Simulation summary

With r²SCAN, we obtain for Sr4Zn3Ga5 (space group P-6m2) a formation energy from the elements of -0.45 eV atom⁻¹.
Calculations on RbPdF6 (space group R-3) with r²SCAN yield a maximum atomic magnetic moment μ_max of 0.35 Bohr magnetons, a magnetization of 0.10 T, a magnitude of the spin polarisation P at the Fermi energy of 100 % and an energy advantage of parallel spin alignment over the best alternative arrangement of 21 meV per magnetic atom.
With r²SCAN, we obtain for TlTaO3 (space group P4mm) a G of 33 GPa and a tensile modulus of 85 GPa.
With the RPA on formation and cohesion (on PBEsol's orbitals), we obtain for Li3GaSn2 (space group I4_1/amd) (remark: from white Sn) a RPA energy of formation ΔEf of -0.36 eV atom⁻¹.
Calculations on CuAsO4 (space group C2/c) with r²SCAN yield an atomic volume of 11.8 Å³/atom.
Calculations on Bi2NiCrO6 (space group R3) with r2SCAN+U yield an atomic volume of 12.0 Å³/atom.
With a learned potential, harmonic, on a structure that the potential relaxed and DFT didn't, we obtain for Mg2B3H13 (space group Cc) a minimum optical mode frequency at Γ from a machine-learning force field (MLFF, imaginary modes negative) of 43 cm⁻¹, a highest Γ-point phonon frequency without LO-TO splitting (machine-learning potential) of 2491 cm⁻¹, a phonon ω_min over cell-doubling q (ML potential, < 0 if imaginary) of 16 cm⁻¹, a most negative phonon frequency (MLIP, 0 if no imaginary modes) of 0 cm⁻¹, a highest phonon frequency from a machine-learned interatomic potential of 2495 cm⁻¹ and an average vibrational frequency calculated with a machine-learned force field of 1077 cm⁻¹.
In the lab, LiMnO2 (Pmmn) shows a volume of 9.23 Å³/atom (diffraction). Calculations on LiMnO2 (space group Cm) with r2SCAN+U yield an atomic volume of 10.0 Å³/atom.
With r²SCAN, we obtain for Li2MnN2 (space group I-42d) a formation energy from the elements of -0.58 eV atom⁻¹.
With HSE06, we obtain for Be2HBO3F2 (space group P1) a calculated direct band gap of 8.06 eV.
Calculations on Fe5Nb2O12 (space group R3) with r2SCAN+rVV10 yield a formation energy from the elements of -2.11 eV atom⁻¹.
Experiment gives Ga1.5Fe0.5O3 (alloy, C2/m) a band gap of 2.78 eV (film, doped, optical transmission). With r²SCAN, we obtain for FeGa3O6 (space group Cm) a calculated electronic band gap of 1.67 eV.
With r²SCAN, we obtain for Cu2ZrCl6 (space group R-3) a magnetization M of 0.00 μ_B/atom.
With PBE, we obtain for KAgSe (space group I4/mmm) a magnetization M of 0.00 μ_B/atom.
With PBEsol, we obtain for BaCuAs (space group P6_3/mmc) a calculated electronic band gap of 0.00 eV.
Calculations on Al2VO3(OH)3 (space group Pnma) with r2SCAN+U+rVV10 yield a formation energy from the elements of -2.37 eV atom⁻¹.